We ran r2SCAN+rVV10 on NdHBr2 in P63/mmc and found that its E_exf per unit area is 13.2 meV/Å^2 and its exfoliation energy per unit area without the van der Waals term is 2 meV/Å^2.

We ran HSE06 hybrid DFT on cubic cadmium(II) sulfide in F-43m and found that its calculated band gap is 2.11 eV. In the lab, it shows a band gap of 2.41 eV (cubic).

We ran r2SCAN, against HSE06's band edges on Si(P) in ordered In0.25Al0.75P in P-43m and found that its defect donor level below the conduction band edge is 2.22 eV, its trap depth of the deepest defect level, relative to the nearest band edge is 0.77 eV, its energy of the defect's acceptor level (E_VBM = 0) is 0.77 eV, its classical carrier capture barrier ΔEb is 1.96 eV and its peak position of the acceptor luminescence band is 1.39 eV.

When pyrochlore cadmium niobate is calculated with a search for surface states (r2SCAN) (remark: a learned potential puts a cut that couldn't be used 0.16 J/m² lower; the crystal distorts in a learned potential), the calculated intrusion of empty surface bands into the bulk gap is 0.00 eV, the calculated extension of filled surface states into the gap from the valence band edge is 0.80 eV and the calculated portion of the bandgap spanned by surface states is 0.80 eV.

We ran the RPA on parting layers (on PBEsol's orbitals, with r2SCAN+D4's spacing and relaxation) on 1T-zirconium(IV) selenide and found that its ACFDT-RPA exfoliation energy E_exf is 18.0 meV/Å^2.

We ran DFT-LDA on the (201) surface of Pd5Al2Si in Pbam and found that its specific surface energy is 1.61 J/m^2.

We ran r2SCAN meta-GGA on the (01-12) surface of Sc2C (discandium carbide) in P-3m1 and found that its specific surface energy is 1.26 J/m^2.

When NaGdO2 in I41/amd is calculated with r2SCAN meta-GGA, the density ρ is 6.22 g/cm^3, the decomposition energy (negative if stable) is -117 meV/atom and the cohesive energy (E_coh) is 5.65 eV atom⁻¹.

When interstitial Li in CuHg2InSe4 in Cm is calculated with a hydrogen-like model (on r2SCAN+rVV10's band mass) (remark: a hydrogen-like estimate), the defect donor level below the conduction band edge is 0.01 eV and the trap depth of the deepest defect level, relative to the nearest band edge is 0.01 eV.

We ran PBE0 on FeIn8(PF6)7F6 in P1 and found that its calculated minimum direct energy gap is 4.40 eV, its density ρ is 3.04 g/cm^3 and its decomposition energy (negative if stable) is 39 meV/atom.

We ran r2SCAN+rVV10 on HgBiO3 in R-3c and found that its net spin moment is 0.00 μB/atom.

When AlLaLi in Imma is calculated with r2SCAN meta-GGA, the density ρ is 4.06 g/cm^3, the decomposition energy (negative if stable) is 50 meV/atom, the cohesive energy (E_coh) is 3.29 eV atom⁻¹ and the Fermi-level density of states is 0.59 per eV per atom.

We ran r2SCAN+rVV10, with faces that a learned potential relaxed and DFT didn't on Zn7CaO8 in P3m1 and found that its E_form of a 5 nm particle from MLFF-relaxed slabs not re-relaxed in DFT is -1.704 eV atom⁻¹.

When the (010) surface of Sr2Nb2O7 (strontium pyroniobate) in Cmc2_1 is calculated with r2SCAN meta-GGA, the ionization energy is 6.85 eV.

When AlTa3N in Cmcm is calculated with r2SCAN meta-GGA, the density ρ is 13.44 g/cm^3, the decomposition energy (negative if stable) is 74 meV/atom, the cohesive energy (E_coh) is 7.14 eV atom⁻¹ and the Fermi-level density of states is 0.42 per eV per atom.

When HgLa2O4 in C2/m is calculated with a fit to the RPA's screening (on r2SCAN's bands), the range-separation parameter μ is 1.35 Å⁻¹.

We ran r2SCAN meta-GGA on U2Ir in C2/m and found that its net spin moment is 0.00 μB/atom.

When SnCuLiO4 in C2/m is calculated with r2SCAN meta-GGA, the bulk modulus is 106 GPa.

When RuScP in Pnma is calculated with r2SCAN meta-GGA, the calculated band gap is 0.00 eV.

We ran r2SCAN+rVV10 on Va(Te)× in La8Ge3Te4S in R-3m (Te-rich) and found that its defect formation enthalpy ΔHf is 4.59 eV.

We ran r2SCAN meta-GGA on Mn3Ni7 in C2/m and found that its volume is 11.4 A^3/atom.

When the Cu2GeTeS2 (101) surface in Imm2 is calculated with r2SCAN+rVV10 (remark: may be polar), the specific surface energy is 0.52 J/m^2.

We ran r2SCAN meta-GGA on Zr35Ti36NbAl36 in R-3m and found that its volume is 18.5 A^3/atom.

We ran G0W0 from r2SCAN, with spin-orbit coupling where it matters, averaged at 300 K, over all directions on Y2Te3 in Fddd (start: r²SCAN, carriers: electrons) and found that its average electron effective mass me* from G0W0 is 0.35 m_0.

We ran r2SCAN meta-GGA on V2NbC in Cmcm and found that its net spin moment is 0.00 μB/atom.

When ZnYRbTe3 in Cmcm is calculated with HSE06 hybrid DFT, the volume is 35.4 A^3/atom.

When Va(O)× in ordered In0.5Ga1.5O3 in Cm is calculated with HSE06 hybrid DFT, the total magnetic moment change ΔM upon vacancy formation is 0.00 Bohr magnetons.

We ran r2SCANh on Sr24Sb8(BTeO2)(BO3)7 in Amm2 and found that its calculated Eg^SOC is 2.73 eV, its density ρ is 4.33 g/cm^3 and its decomposition energy (negative if stable) is 73 meV/atom.

We ran r2SCAN+rVV10 on Bi2Ba3O in Pbam and found that its net spin moment is 0.00 μB/atom.

When CuAu-type copper thiogallate is calculated with r2SCAN meta-GGA, the volume is 18.6 A^3/atom. In experiments on CuGaS2 (I-42d), the volume is 18.72 Å³/atom (diffraction).

We ran r2SCAN meta-GGA on Hf4CaN6 in Cmcm and found that its shear modulus is 117 GPa and its E is 292 GPa.

When BaAg2SnS4 in I222 is calculated with r2SCAN meta-GGA, the formation energy from the elements is -0.93 eV atom⁻¹.